## zinc tin bromide (ZnSnBr6) [R3, #146], two-dimensional structure, 2-layer
PET-OMAD-S+D3(BJ) (machine-learned potential) results
cleaving energy: 0.31 J m⁻²

## Au2O3 [Fdd2]
PBE results
remark: doubtful
lattice parameter a: 10.59 angstrom
b lattice parameter: 12.97 angstrom
measured: a = 10.52, b = 12.827, c = 3.838 Å (diffraction, on the paper's own axes)

## Sn4Se5S3 [Cm, #8], two-dimensional structure, 2-layer
HSE06@PBE results
calculated direct gap Eg,dir: 1.584 eV

## Hf2SeTe3 [P3m1, #156], Cl_Se, 1 of 4 replaced
TPSS results
DOS within ~0.4 eV of EF: 0.472 states/eV per atom

## RuAl2 [Fddd], neutral O interstitial, 24-atom cell, Ru-rich
SCAN results
remark: doubtful: it includes the strain energy of another functional's geometry
energy of formation: -0.49 eV

## tungsten molybdenum sulfide (WMo3S8) [Pmm2, #25], Fe_Mo (site 3 of 3), 1 of 6 replaced
PBE+D3(BJ) results
lattice parameter a: 3.149 angstrom
b lattice parameter: 12.03 angstrom
lattice parameter c: 5.454 angstrom
mean distance between the dopant and its 6 nearest neighbours: 2.324 angstrom
ΔV/V (per-atom volumes): -0.553 %

## WGeSi [Cmmm, #65]
PBEsol results
DOS within ~0.2 eV of EF: 0.195 states/eV per atom

## ScYSi2O7 [C2], neutral Li interstitial, 33-atom cell
HSEsol results
calculated width of the largest electronic gap close to EF: 6.188 eV
calculated electronic gap between occupied and empty levels: 0.259 eV
total spin moment per cell: 1 μB
maximum local spin moment: 0.445 μB

## magnesium cadmium tin oxide (MgCdSn2O6) [R3, #146], Mg_Cd (q = 0), supercell size: 40 atoms, reference: pure elements
PBE results
energy of formation: -3.11 eV

## β-trisilicon tetranitride(0001), 7.3 Å thick film
LDA results
electron affinity χ: 4.19 eV
measured: Si3N4 (amorphous): electron affinity 2.1 eV

## intermetallic CoFe, slab model of the (11-20) surface, thickness ~9 Å, Mn replacing the outermost Fe atoms
PBE results
remark: doubtful: the cells may differ in a second way, such as a distortion that only some of them made, so their differences needn't come from the stated change
magnetization M: 2.43 μB/atom

## TiHfCN [R-3m], (11-20) surface, 4.7 Å film
PBEsol results
calculated band gap: 0.00 eV

## hafnium zirconium sulfide (HfZrS4) [P2_1/m, #11], (010) surface, 5.6 Å thick film
PBEsol results
calculated band gap: 0.70 eV

## hcp metallic silver(0001), 9.6 Å thick film
LDA+SOC results
workfunction: 4.88 eV
measured: Ag (phase not stated): work function 4.1 eV (adjusted value, contact potential)

## Sn2GeSi(11-20) [R3m, #160], H-terminated 8.6 Å slab
HSEsol results
calculated band gap: 1.51 eV

## Ge5Si2C3(11-20) [R3m, #160], 6.9 Å thick film
PET-OMat-S (machine-learned potential) results
surface energy: 0.65 J m⁻²

## InGaSSe [R3m, #160], two-dimensional structure, 1 monolayer
r²SCAN results
remark: doubtful: it includes the strain energy of another functional's geometry
formation energy: -0.68 eV per atom

## CsRbO2 [Pmmn]
r²SCAN results
lattice parameter a: 4.263 angstrom
b lattice parameter: 6.244 angstrom
lattice parameter c: 21.89 angstrom
mass per unit volume: 4.281 g/cc
mean nearest-neighbor separation: 2.201 angstrom
mean interatomic distance between cesium and its 6 nearest neighbouring atoms: 2.986 angstrom

## cobalt indium antimonide (Co2InSb) [C2/m, #12], (100) surface, 6.0 Å thick film
PBE results
DOS within ~0.2 eV of EF: 1.055 states/eV per atom

## ScBiO2S [P-6m2, #187], Vac_Sc (q = 0), periodic cell with 30 atoms
LAK results
calculated width of the largest electronic gap close to EF: 2.766 eV
calculated electronic gap between occupied and empty levels: 0.000 eV

## intermetallic AgCu2Al3 [P2/m, #10], Vac_Al (q = 0) (next to 4 Ag, 6 Al and 2 Cu), periodic cell with 36 atoms
PBEsol results
DOS within ~0.4 eV of EF: 0.318 states/eV per atom

## tantalum tin selenide (TaSnSe4) [P-3m1, #164], Sn_i (q = 0), supercell size: 24 atoms, reference: pure elements
PBE+D3(BJ) results
energy of formation: 0.72 eV

## hafnium titanium hydride (HfTiH4) [R-3m, #166], Zr_Hf, 25% Zr doping
r²SCAN results
DOS within ~0.4 eV of EF: 0.362 states/eV per atom

## cobalt platinum nickel silicide (CoPtNi2Si4) [P2_1/m, #11]
PBE results
formation energy: -0.56 eV per atom